Calculated properties

r2SCAN+rVV10 gives monoclinic InSb₂Se₃ (space group C2/m, monoclinic) a shear elastic modulus of 8 GPa and a modulus of elasticity of 21 GPa.
r2SCAN predicts that a (010)-oriented surface of orthorhombic zirconium aluminum oxide (Zr₃AlO) (space group Cmcm, orthorhombic) has a surface energy of 1.59 J/m^2.
r2SCAN+rVV10 gives the (10-13) surface of AlHf4N3 (space group P63/mmc) a surface energy of 2.46 J/m^2.
r2SCAN gives rhombohedral BiFeO3 (space group R3c) an enthalpy of formation of -1.48 eV/atom.
r2SCAN+rVV10 predicts that orthorhombic barium lanthanum selenide (Ba₂La₂Se₅) (space group Cmce, orthorhombic) has a shear elastic modulus of 25 GPa and a modulus of elasticity of 66 GPa.
HSE06+D3 gives tetragonal magnesium mercury cadmium sulfide (MgHgCd₂S₄) (space group I4̄2m, tetragonal) a net magnetic moment μ of 0.00 μ_B/atom.
r2SCAN gives a (123̄0)-oriented hexagonal intermetallic Ag₃Au₃In surface (space group P6₃/m, hexagonal) a surface energy of 0.82 J/m^2.
r2SCANh predicts that triclinic Ag₁₆Cu₈P₈TeS₃₁ (space group P1, triclinic) has an enthalpy of formation of -0.32 eV/atom.
a hybrid's calculation of manganese's light (HSE06 ΔSCF on r2SCAN+U's structure, scaled to measurement) predicts that orthorhombic MgSbF₅ (space group Pnma, orthorhombic) has a luminescence energy of divalent manganese of 2.089 eV.
r2SCAN predicts that a (001)-oriented monoclinic intermetallic U₂Pt₃Al surface (space group C2/m, monoclinic) has a work function of 3.56 eV.
r2SCAN gives tetragonal yttrium palladium phosphide (YPd₄P₂) (space group P4₂/mnm, tetragonal) an enthalpy of formation of -0.87 eV/atom.
r2SCAN+rVV10 gives KAg2SbS4 (space group I-42m) a ρ of 4.26 g/cc, an E_compound − E_competing phases of 10 meV atom⁻¹ and an atomization energy per atom of 3.26 eV/atom.